DFT results

Lu<sub>2</sub>YF<sub>9</sub> (P-3m1, #164), uniaxial strain ε = +3% along [11-20] | SevenNet-l3i5 (machine-learned potential) | volume: 14.5 Å³/atom
anti-NiAs-type niobium(III) nitride | GGA-PBEsol | volume: 10.6 Å³/atom; vs measured: volume = 10.55 Å³/atom (diffraction)
HgMgF<sub>3</sub> (Pm-3m, #221) | r²SCAN | volume: 12.7 Å³/atom
ScCu3Se3 (R-3), at 15 GPa | GGA-PBEsol | volume: 15.4 Å³/atom
CoFeO<sub>2</sub> (P3m1, #156), uniaxial strain ε = +1.5% along [0001] | GGA-PBEsol | volume: 9.4 Å³/atom
GaLiSSe (P3m1, #156) | PBE+D4 | volume: 21.1 Å³/atom
goethite (HFeO<sub>2</sub>), +1% (010) biaxial strain | SevenNet-0 (machine-learned potential) | volume: 9.0 Å³/atom; vs measured: unstrained HFeO2 (Pnma): volume = 8.55 Å³/atom (298 K, diffraction)
In<sub>3</sub>AlNSb<sub>3</sub> (R3m, #160) | GGA-PBEsol | volume: 27.0 Å³/atom
Ti<sub>2</sub>ScKO<sub>6</sub> (I-42m, #121) | MACE-MPA-0 (machine-learned potential) | volume: 11.2 Å³/atom
Mg<sub>5</sub>S<sub>4</sub>Se (Cm, #8) | GGA-PBEsol | volume: 23.2 Å³/atom
HgTe (F-43m) | MACE-MPA-0+D3(BJ) (machine-learned potential) | volume: 35.4 Å³/atom; vs measured: volume = 33.50 Å³/atom (diffraction)
magnesite (MgCO3) (R-3c) | GGA-PBE | volume: 9.6 Å³/atom; vs measured: volume = 9.31 Å³/atom (diffraction)
C (Fd-3m) | r2SCAN+rVV10 | volume: 5.6 Å³/atom; vs measured: volume = 5.67 Å³/atom (diffraction)
TaWMoN3 (P3m1), -1% biaxial strain in the (0001) plane | GGA-PBE | volume: 10.4 Å³/atom
NbZrF<sub>6</sub> (Fm-3m, #225) | GGA-PBE | volume: 18.2 Å³/atom
Sn<sub>3</sub>Pd<sub>4</sub>Si (R3, #146) | PET-MAD-S 1.6 (machine-learned potential) | volume: 17.9 Å³/atom